First-principles data

tetragonal ordered Mg0.5Hg0.5S (space group P-4m2, no. 115)
functional: WC
bulk modulus: 57 GPa

HfPtSe4 (space group P2/m)
functional: PBE+D3(BJ)
volume: 22.4 Å³ per atom

rhombohedral ordered Ge1.5Si1.5N4 (space group R3, no. 146)
functional: DFT-PBEsol
volume: 10.4 Å³ per atom

rock-salt ZnO
functional: rev-vdW-DF2
volume: 10.0 Å³ per atom
measured: ZnO (P63mc): volume = 11.90 Å³/atom (298 K, diffraction)

monoclinic ZnSiO3 (space group Cm, no. 8), ε_[001] = +2%, uniaxial
functional: HSE06+D3(BJ)
calculated smallest direct gap: 2.885 eV

PAsO4 (space group Pnma), -2% biaxial strain in the (100) plane
functional: DFT (LDA)
mean electron effective mass: 1.20 electron masses

hexagonal InTe (space group P-6m2, no. 187), -0.75% isotropic strain within the (0001) plane
functional: PBE0
calculated smallest direct gap: 1.616 eV
measured: unstrained InTe (I4/mcm): band gap = 0.22 eV (polycrystal, optical absorption)

Mn6IrNiN2 (space group P4/mmm)
functional: DFT-PBEsol
formation energy: -0.24 eV per atom